Calculated properties

Heusler AlMn2V by DFT-PBE (remark: doubtful) → mean atomic volume 12 Å3/atom
Sn3SiGe5C9 (P31m) by HSE06@PBE → theoretical band-gap energy 2.0 eV
ordered InP0.375As0.625 (Pm), Pm-ordered, unlike-pair fraction 46% by DFT-HSE06 (remark: doubtful: it includes the strain energy of another functional's geometry) → total energy with respect to the Amm2 configuration with 42% unlike-atom pairs -0.503 meV per atom
ordered W0.75Mo0.25Se1.25Te0.75 (Pm), shear strain of +1.8% between the [010] and [001] directions by MACE-MPA-0+D3(BJ) (machine-learned potential) → ΔE vs. the undeformed cell 0.365 meV per atom, σ_shear 0.294 GPa
ordered Mg0.5Zn0.5Se (P63mc) by PBE0@PBE → theoretical smallest direct gap 3.541 eV
Hf5CN4 (R-3m), -1% uniaxial strain parallel to [0001] by DFT-PBEsol → average strain perpendicular to the loading direction 0.280 %
lithium lanthanum titanium oxide (LiLaTi2O6) (I-42m), pressurized to 4.5 GPa by PET-OMat-S (machine-learned potential) → mean atomic volume 11 Å3/atom
RbMg2AsS (I-4m2) by PBE+D3(BJ)+U → CBM effective mass 0.17 m0
lutetium tantalum oxide (LuTaO4) (Cmmm) by LAK → mean atomic volume 13 Å3/atom; vs experiment: LuTaO4 (P2/c): volume = 11.92 Å³/atom (diffraction)
Ge2VBiS5 (P3m1), pressurized to 6 GPa by LDA+U → magnetic moment 0.2 μB per atom
BPS4 (I222) by MACE-MPA-0 (machine-learned potential) (remark: doubtful: it includes the strain energy of another functional's geometry) → heat of formation -0.3 eV/atom
Ru-Ir-Ni-Al compound RuIrNi2Al4 (R-3m) by SevenNet-0 (machine-learned potential) → heat of formation -0.8 eV/atom
Au-Cu compound Au4Cu (R-3m) by EAM (force field) → mean atomic volume 16 Å3/atom
Ni3IrGeSi3 (Pm), -1.5% (001) biaxial strain by PET-MAD-S 1.6 (machine-learned potential) → ΔE vs. the undeformed cell 5.038 meV per atom, ⟨σ_∥⟩ (tension positive) -4.261 GPa
Cd2Bi (P6/mmm) by DFT-PBE (remark: doubtful) → N(E) within ~0.2 eV of E_F 0.535 states/eV per atom
CdZnCl2Br2 (Cm), +3% biaxial strain in the (100) plane, other dimensions held by PET-MAD-S 1.6+D3(BJ) (machine-learned potential) → ΔE vs. the undeformed cell 11.73 meV per atom, ⟨σ_∥⟩ (tension positive) 2.380 GPa